Within r²SCAN, tetragonal ordered Sn0.25Si0.75 (space group P-4m2, no. 115) (-2.4% uniaxial strain along [100], other dimensions held) is found to have an energy relative to the unstrained cell of 6.855 meV/atom and a uniaxial stress, positive in tension of -4.000 GPa.
tetragonal Al2 Ni1 Rh1 (space group P4/mmm, no. 123) was studied in GGA-PBE, where its density of states within about 0.2 eV of the Fermi level equals 0.504 states/eV per atom and its mean Fermi velocity equals 5.284 10⁵ m/s.
Within EAM (force field), FeSi-type PdAl is found to have a volume of 16.1 Å³/atom.
2H-SnS2 (space group P-3m1) (-1% biaxial strain in the (0001) plane) was studied in PBE+D3(BJ), where its hole mass (harmonic mean over directions) equals 0.840 m_e, its shear modulus (Hill average) equals 23.53 GPa, its Young's modulus (Hill average) equals 58.48 GPa, its elastic constant C11 equals 134.9 GPa and its elastic constant C12 equals 35.94 GPa.
Within PBE0, zinc-blende BP (space group F-43m, no. 216) is found to have a calculated band gap of 2.84 eV. In the lab, BP (F-43m) shows a band gap of 2.1 eV (zincblende, 300 K).
Within rigid-ion Morse (force field), B1 SrO is found to have a volume of 17.0 Å³/atom. In experiments on it, the volume is 17.18 Å³/atom (diffraction).
Within GGA-PBEsol, CdHg2S3 (space group I-4m2) is found to have a lowest optical phonon at the zone centre (negative if imaginary) of 26.17 cm⁻¹.
Within PET-OMAD-S (machine-learned potential), ilmenite-type MgGeO3 (space group R-3) (at 12 GPa) is found to have a bulk modulus of 228 GPa. Experiment gives MgGeO3 (ilmenite, R-3) at ambient pressure a bulk modulus of 195 GPa (powder, isothermal, diamond anvil cell XRD).
Within GGA-PBE, Nb2SnC MAX phase (space group P63/mmc, no. 194) is found to have a volume of 16.2 Å³/atom.
Within GGA-PBE, zinc-blende GaSb is found to have a shear modulus (Hill average) of 27.74 GPa, a Young's modulus (Hill average) of 69.20 GPa, an elastic constant C11 of 72.61 GPa, an elastic constant C12 of 32.10 GPa, an elastic constant C44 of 34.25 GPa and a Poisson's ratio (Hill average) of 0.247. In the lab, GaSb (F-43m) shows a shear modulus of 34 GPa (polycrystal, 298 K), a Young's modulus of 76 GPa (cubic, 298 K), a C11 of 88.39 GPa (298 K, ultrasonic wave velocities), a C12 of 40.23 GPa (cubic), a C44 of 43.2 GPa (300 K) and a Poisson's ratio of 0.248 (isotropic average of measured elastic constants).
L12 TaRh3 (space group Pm-3m, no. 221) was studied in GGA-PBEsol, where its volume equals 14.2 Å³/atom. When it is measured, the volume is 14.38 Å³/atom (diffraction).
Within HSE06@PBE, cubic SrF2 (space group Fm-3m, no. 225) (at 12 GPa) is found to have a calculated smallest direct gap of 9.955 eV.
rhombohedral Ba2 N1 (space group R-3m, no. 166) (+3% biaxial strain in the (0001) plane) was studied in SevenNet-l3i5 (machine-learned potential), where its lowest optical phonon at the zone centre (negative if imaginary) equals 50.53 cm⁻¹.
Within PET-OMAD-S (machine-learned potential), cubic BaCl2 (space group Fm-3m, no. 225) is found to have a bulk modulus of 32 GPa. Measurements on BaCl2 (Pnma) find a bulk modulus of 47.2 GPa.
α-Sn was studied in GGA-PBE, where its density of states within about 0.2 eV of the Fermi level equals 0.093 states/eV per atom.
Ga-I (at 10 GPa) was studied in GGA-PBEsol, where its lattice constant a equals 4.266 Å, its lattice constant c equals 4.315 Å, its density equals 6.861 g/cm³, its mean distance to the nearest neighbour equals 2.382 Å, its shortest distance from Ga to its first shell of neighbours equals 2.382 Å and its longest distance from Ga to its first shell of neighbours equals 2.647 Å. Experimentally, Ga (Cmce) has a = 4.521, b = 7.662, c = 4.527 Å (293 K, on the paper's own axes). Experimentally, Ga (Cmce) at ambient pressure has a density of 5.93 g/cm³ (293 K).
trigonal C2 Hf1 Si1 (space group P3m1, no. 156) was studied in GGA-PBEsol, where its formation energy equals -0.05 eV/atom.
face-centered cubic Al (+1.5% biaxial strain in the (001) plane, other dimensions held) was studied in GGA-PBEsol, where its mean distance to the nearest neighbour equals 2.860 Å, its shortest distance from Al to its first shell of neighbours equals 2.860 Å and its longest distance from Al to its first shell of neighbours equals 2.881 Å.
hexagonal Al1 N1 Ti2 (space group P63/mmc, no. 194) (-2.4% biaxial strain in the (0001) plane) was studied in PET-OMAD-S (machine-learned potential), where its energy relative to the unstrained cell equals 14.23 meV/atom and its mean in-plane stress, positive in tension equals -7.764 GPa.
Within HSE06@PBE, 2H-AlN (-1.5% biaxial strain in the (0001) plane) is found to have a calculated band gap of 5.87 eV. When unstrained AlN (hexagonal, P63mc) is measured, the band gap is 6.28 eV (0 K).
Within GGA-PBEsol, trigonal Ge5 Si1 (space group P3m1, no. 156) (+2.25% biaxial strain in the (11-20) plane) is found to have a strain normal to the (11-20) plane of -0.934 %.
rhombohedral C2 Hf1 Mo1 W1 (space group R3m, no. 160) was studied in r²SCAN, where its volume equals 12.6 Å³/atom.
Within HSE, cubic BAs (space group F-43m) (-1.2% biaxial strain in the (111) plane) is found to have a calculated smallest direct gap of 3.972 eV. In experiments on unstrained BAs (F-43m), the smallest direct gap is 4.12 eV (298 K, ellipsometry).
Within GGA-PBE, tetragonal ordered Mg0.75Zn0.25O (space group I4/mmm, no. 139) (+3.6% biaxial strain in the (001) plane) is found to have a volume of 10.2 Å³/atom.